First-principles data

## trigonal ScAl2N3 (P3m1, trigonal)
hybrid DFT (HSE06) results
calculated smallest direct gap: 4.254 eV

## SrZn2AlSi (Imm2), on the lattice of CaZn2AlSi
hybrid DFT (HSE06) results
calculated band gap: 0.00 eV

## trigonal YScZn2Ga2 (P-3m1, trigonal)
PET-OMAD-S (machine-learned potential) results
remark: without LO-TO splitting
highest zone-center phonon: 235 cm-1

## HfNb2C2 (R-3m)
DFT-PBEsol results
calculated band gap: 0.00 eV

## tetragonal Zr4ZnGa (I422, tetragonal)
TM results
remark: doubtful: it includes the strain energy of another functional's geometry
formation energy: -0.36 eV/atom

## monoclinic Fr6H2BrCl3 (Cm, monoclinic), -3% (100) biaxial strain
DFT (r2SCAN) results
energy relative to the unstrained cell: 3.442 meV/atom
mean in-plane stress, positive in tension: -0.428 GPa

## rhombohedral BaSiF6 (R-3m, rhombohedral)
hybrid DFT (HSE06) results
remark: without LO-TO splitting
highest zone-center phonon: 720 cm-1

## tetragonal MoRhCu2 (P4/mmm, tetragonal)
PET-MAD-S 1.6 (machine-learned potential) results
remark: without LO-TO splitting
highest zone-center phonon: 217 cm-1

## orthorhombic LaBrI2 (Cmcm, orthorhombic), +1.5% (010) biaxial strain
HSE06+D3 results
volume: 39.0 Å³/atom

## MoPd4 (I4/m), +1% biaxial strain in the (001) plane
DFT (r2SCAN) results
lattice constant a: 6.268 Å
lattice constant c: 3.797 Å
density: 11.61 g/cm³
mean distance to the nearest neighbour: 2.717 Å
shortest distance from Pd to its first shell of neighbours: 2.716 Å
longest distance from Pd to its first shell of neighbours: 2.880 Å

## Ga2Al2BiSb3 (C2)
DFT-PBEsol results
remark: doubtful: the gap is so narrow that the bands may be inverted
hole mass (harmonic mean over directions): 0.048 m_e

## hexagonal BaSb (P-62m, hexagonal)
DFT (r2SCAN) results
formation energy: -1.23 eV/atom

## VGeO4 (I-4), -2% uniaxial strain along [001]
MS-PBEl results
largest spin moment on one atom: 0.948 μB

## monoclinic Ag2HgGeSe3Te (Cm, monoclinic), at p = 1 GPa
DFT-PBEsol results
remark: without LO-TO splitting
highest zone-center phonon: 265 cm-1

## Ti2PtAl3 (P3m1)
DFT (r2SCAN) results
lowest optical phonon at the zone centre (negative if imaginary): 57.52 cm⁻¹

## Zn2Cd5Te7 (Imm2)
DFT-PBEsol results
transverse speed of sound in a polycrystal: 1.673 km/s
elastic Debye temperature: 175.5 K

## double perovskite Ca3WO6, +2.4% biaxial strain parallel to (100), zero out-of-plane strain
PET-OMat-S (machine-learned potential) results
lowest optical phonon at the zone centre (negative if imaginary): 67.31 cm⁻¹

## orthorhombic Sr2SnO4 (Pbam, orthorhombic), in the Ca2SnO4 lattice
DD-RSH-CAM results
calculated smallest direct gap: 6.415 eV
experimental value: unstrained Sr2SnO4 (Cmce): optical gap 4.6 eV (roughly, at an unstated temperature, by optical absorption)

## rhombohedral GaAl3SbAs3 (R3m, rhombohedral), -2.4% strain applied along the [1-100] axis
GFN1-xTB (tight binding) results
energy relative to the unstrained cell: 1.120 meV/atom
uniaxial stress, positive in tension: -1.300 GPa

## rock-salt BaO (Fm-3m), +4.5% shear strain between [001] and [110]
rSCAN results
calculated smallest direct gap: 2.353 eV
experimental value: unstrained BaO (NaCl type, Fm-3m): smallest direct gap 3.98 eV (single crystal, 2 K, direct gap at X point)

## orthorhombic Rb2Li2MgZnSe4 (C222, orthorhombic)
r2SCAN+D3(BJ)-ATM results
volume: 24.7 Å³/atom

## trigonal Ta2MoSe4Te2 (P3m1, trigonal), -2.4% strain applied along the [11-20] axis
MS1 results
calculated band gap: 0.00 eV

## trigonal PtNiCuAl3 (P3m1, trigonal), +1.2% strain applied along the [1-100] axis
DFT-PBEsol results
electron-phonon coupling constant λ: 0.338
electrons' mean free path at 300 K: 15.09 nm

## tetragonal YCoGa5 (P4/mmm, tetragonal)
DFT-PBEsol results
resistivity from phonons at 300 K (in the basal plane): 10.85 μΩ cm
resistivity from phonons at 300 K (along c): 21.03 μΩ cm
electron-phonon coupling constant λ: 0.264
electrons' mean free path at 300 K: 12.72 nm

## Ta2InC (R3m)
DFT (r2SCAN) results
lowest optical phonon at the zone centre (negative if imaginary): 80.73 cm⁻¹

## orthorhombic Sr2Ag3 (Immm, orthorhombic), in the Sr2Pd3 lattice
hybrid DFT (HSE06) results
calculated band gap: 0.00 eV

## orthorhombic CdHgZn3S5 (Imm2, orthorhombic)
PET-OMAD-S (machine-learned potential) results
volume: 21.4 Å³/atom

## monoclinic Al2Si2O7 (C2/m, monoclinic)
DFT-PBEsol results
mean electronic relative permittivity: 3.087
long-wavelength refractive index (mean over directions): 1.757
experimental value: Al2Si2O7 (high-pressure phase): refractive index 1.757 (at 589 nm, mean index, synthesised above about 100 kbar, possible OH content)

## monoclinic YSc3Al2N6 (P2/m, monoclinic)
WC results
calculated smallest direct gap: 0.276 eV

## Sc4In3N7 (R3m)
HSE12s results
calculated smallest direct gap: 2.622 eV
hole mass (harmonic mean over directions): 0.414 m_e

## MgZrRuCu (P4mm)
PET-OMat-S (machine-learned potential) results
shear modulus (Hill average): 46.09 GPa
Young's modulus (Hill average): 120.3 GPa
elastic constant C11: 169.2 GPa
elastic constant C12: 81.17 GPa
elastic constant C13: 77.52 GPa
elastic constant C33: 126.4 GPa

## Zr4O (Pm-3m)
sX-LDA results
calculated band gap: 0.00 eV